formula, space group, case, measured, method, remark, volume [Å³/atom]
orthorhombic SnZr2La, "Cmcm, no. 63", -, -, PBEsol, -, 26.6
triclinic RuOsZr8, "P-1, no. 2", +0.8% uniaxial strain along [001], -, PET-OMat-S (machine-learned potential), -, 20.9
rhombohedral Ga2CuPt4La, "R-3m, no. 166", -, -, PET-OMat-S (machine-learned potential), -, 17.8
tetragonal Pd5Ti3, "P4/mmm, no. 123", at 10 GPa, -, vdW-DF3-opt1, -, 14.4
orthorhombic TcTlCsFCl5, "Imm2, no. 44", -, -, PBEsol, -, 25.9
cubic Ga4ScY3, "Im-3m, no. 229", -, -, r²SCAN, -, 21.7
Cr3Ge, Fm-3m, -1% biaxial strain in the (111) plane, -, r²SCAN, -, 13.0
orthorhombic FeCeGe2, "Cmcm, no. 63", -, -, r²SCAN, -, 18.2
tetragonal Cd3ZnS4, "I-42m, no. 121", -, -, HSE06, -, 24.0
orthorhombic ZnInLaTe3, "Cmcm, no. 63", -, -, r²SCAN, -, 34.5
monoclinic TiAlLaO5, "C2/c, no. 15", -3% biaxial strain in the (001) plane, -, PET-MAD-S 1.6 (machine-learned potential), -, 12.0
BiTl2FeO6, R3, -, -, r2SCAN+rVV10, not the ground state, 13.6
hexagonal RbICl2, "P63/mmc, no. 194", -, -, HSE06, -, 47.8
orthorhombic Al4Ni2CoIr, "Amm2, no. 38", -, -, PBEsol, -, 12.1
InNbO4, P2/c, -2% biaxial strain in the (001) plane, unstrained InNbO4 (P2/c): volume 11.96 Å³/atom (diffraction), r²SCAN, -, 11.9
monoclinic SOI2, "P21/m, no. 11", -, -, MACE-MPA-0+D3(BJ) (machine-learned potential), doubtful: it relaxed to a cell whose proportions differ from the given one's by over 8%, 32.2
PbSnTe2, P4/mmm, -, -, r²SCAN, -, 33.6
hexagonal PtLaGe, "P63/mmc, no. 194", -, -, PBEsol, -, 22.2
tetragonal SnNiPd6, "P4/mmm, no. 123", -, -, PET-OMat-S (machine-learned potential), -, 15.4
tetragonal BiIn2Pd4Zr4Sb, "I-4, no. 82", +1.5% biaxial strain in the (001) plane, -, r²SCAN, -, 22.1
ScAl3N4, R3m, -, -, PET-OMat-S (machine-learned potential), -, 11.6
orthorhombic WHfB2, "Amm2, no. 38", -, -, PBEsol, -, 11.2
monoclinic In2Al3N2Sb3, "Cm, no. 8", -, -, PET-OMat-S (machine-learned potential), -, 23.0
orthorhombic SnLi8SiO8, "Amm2, no. 38", -, -, HSE06, -, 9.7